1. Hf2 S2 Se4 Sn1 (P3m1, #156): rev-vdW-DF2 computed min. direct gap 1.183 eV
2. Bi2 Ge1 O5 (Cmc21, #36), -3.6% uniaxial strain along [010]: r²SCAN computed min. direct gap 3.259 eV; vs experimental value: Bi2 Ge1 O5 (orthorhombic, Cmc21): optical gap = 3.35 eV (powder, nanostructure, from absorption edge near 370 nm, nanosheet microflowers, UV-vis diffuse reflectance)
3. Ba2 Bi2 O5 (Ima2, #46), -4.5% biaxial strain in the (001) plane, other dimensions held: GGA-PBEsol computed min. direct gap 0.798 eV
4. Hg3 Mg4 Se3 Te4 (R3m, #160): GGA-PBEsol computed min. direct gap 0.186 eV
5. O8 Sn1 Ti3 (P2, #3), +1.5% uniaxial strain along [100]: GFN1-xTB (tight binding) computed min. direct gap 2.009 eV
6. Cl2 O1 Se1 (P21/m, #11): HSE12 computed min. direct gap 5.106 eV
7. C16H10O4S10 (P-1), at 1 GPa: TPSSh computed min. direct gap 1.340 eV
8. gamma-GaSe (R3m, #160), at 1.5 GPa: LDA (VWN) computed min. direct gap 0.688 eV; vs experimental value: GaSe (R3m) at ambient pressure: band gap = 2.0 eV
9. coronene (C24H12), at 6 GPa: HSE06+D3 computed min. direct gap 2.901 eV; vs experimental value: C24H12 (P21/c): optical gap = 2.8 eV (film, 100 nm, electron energy-loss spectroscopy)
10. Co1 Si1 V1 (F-43m, #216): GGA-PBEsol computed min. direct gap 1.018 eV
11. C8H10N2O6 (P1): r2SCAN+D3(BJ) computed min. direct gap 3.244 eV
12. C10H4F2O2Se (Pnma, #62): DSH computed min. direct gap 6.202 eV